{"compound": "Ba4PtP", "space_group": "P2/m", "system": "+0.5% biaxial strain in the (010) plane", "method": "MACE-MPA-0 (machine-learned potential)", "lowest zone-center optical phonon frequency (negative if imaginary) [1/cm]": 44.04}
{"compound": "Cs2Ag2TiS4", "space_group": "C222", "method": "r²SCAN+rVV10", "remark": "doubtful: it includes the strain energy of another functional's geometry", "heat of formation [eV/atom]": -1.2}
{"compound": "GaAs", "space_group": "P63/mmc", "experiment": "GaAs (phase not stated): bulk modulus = 75.5 GPa (298 K, cubic, from single-crystal elastic constants)", "method": "DFT-r2SCAN", "bulk modulus [GPa]": 79}
{"compound": "CuPbSeTe", "space_group": "Pmc21", "system": "on the lattice of SnPbSeTe", "method": "r²SCAN+rVV10", "theoretical VBM–CBM gap [eV]": 0.0}
{"compound": "Sn4Ni", "space_group": "I4/mmm", "method": "DFT-r2SCAN", "lowest zone-center optical phonon frequency (negative if imaginary) [1/cm]": 31.33}
{"compound": "WZr2S6", "space_group": "C2/m", "method": "r²SCAN+rVV10", "remark": "doubtful: the cells may be in different spin or electronic states, so their differences needn't come from the stated change; without LO-TO splitting", "ω_max(Γ) [1/cm]": 357}
{"compound": "AuPtCa2N", "space_group": "P4/mmm", "method": "DFT-HSE06", "mean atomic volume [Å³ per atom]": 19}
{"compound": "half-Heusler SnPdZr", "system": "biaxially strained by -1% in the (111) plane", "method": "GLLB-SC", "theoretical VBM–CBM gap [eV]": 0.4}
{"compound": "Pt8Zr", "space_group": "I4/mmm", "method": "DFT-PBEsol", "heat of formation [eV/atom]": -0.5}
{"compound": "PbGe3", "space_group": "R3m", "method": "DFT (LDA)", "remark": "without LO-TO splitting", "ω_max(Γ) [1/cm]": 263}
{"compound": "K6B2AsP3", "space_group": "P1", "method": "BEEF-vdW", "heat of formation [eV/atom]": -0.4}
{"compound": "L12 Pt3V", "system": "+3% [001] uniaxial strain, lateral dimensions fixed", "experiment": "unstrained Pt3V (phase not stated): ordered moment = 1 μB (for V, 1.7 K, atomically ordered)", "method": "WC", "electronic DOS in a window of about ±0.2 eV centered on the Fermi energy [states/eV per atom]": 1.156, "Fermi-surface average of vF [10⁵ m/s]": 2.339, "DOS spin polarization near EF [%]": 74.03, "maximum site-projected spin moment [μ_B]": 1.448}
{"compound": "Zn5Se2Te3", "space_group": "R3m", "method": "DFT-r2SCAN", "heat of formation [eV/atom]": -0.6}
{"compound": "GaZn2AuLa", "space_group": "Imm2", "method": "DFT-HSE06", "electronic DOS in a window of about ±0.2 eV centered on the Fermi energy [states/eV per atom]": 0.487}
{"compound": "BaCaGeBi", "space_group": "Pmmm", "method": "DFT-HSE06", "heat of formation [eV/atom]": -0.5}
{"compound": "InSb3STe5", "space_group": "Pm", "method": "r²SCAN+D3(BJ)", "remark": "doubtful: the gap is so narrow that the bands may be inverted", "average electron effective mass [m_0]": 0.16}
{"compound": "IrB", "space_group": "P63/mmc", "method": "DFT-r2SCAN", "c-axis resistivity–mean free path product [10⁻¹⁶ Ω m²]": 12.83}
{"compound": "Mo3CrNb2", "space_group": "R-3m", "method": "SevenNet-0 (machine-learned potential)", "S-wave velocity of the polycrystalline material [km s⁻¹]": 1.800, "Debye temperature from elastic wave velocities [K]": 239.7}
{"compound": "Zn3BeSe4", "space_group": "Pm", "system": "biaxially strained by +0.8% in the (010) plane", "method": "DFT-HSE06", "theoretical minimum vertical band gap [eV]": 2.816}
{"compound": "AlGaSc2N4", "space_group": "P4/mmm", "system": "P = 3 GPa", "method": "HSE12", "theoretical minimum vertical band gap [eV]": 2.284}
{"compound": "3C-AlN", "system": "P = 1.5 GPa", "experiment": "AlN (F-43m): smallest direct gap = 5.93 eV (film, spectroscopic ellipsometry)", "method": "DFT-HSE06", "theoretical minimum vertical band gap [eV]": 5.637}
{"compound": "HgCd2MgSeTe3", "space_group": "Cm", "method": "DFT-PBEsol", "average electron effective mass [m_0]": 0.05}
{"compound": "VZrGe", "space_group": "P4/nmm", "method": "PET-OMAD-S (machine-learned potential)", "elastic stiffness constant C11 [GPa]": 164.6, "elastic stiffness constant C12 [GPa]": 167.7, "elastic stiffness constant C13 [GPa]": 83.42, "elastic stiffness constant C33 [GPa]": 275.0, "elastic stiffness constant C44 [GPa]": 80.26}
{"compound": "GeTe2", "space_group": "Fdd2", "method": "DSH", "theoretical minimum vertical band gap [eV]": 1.584}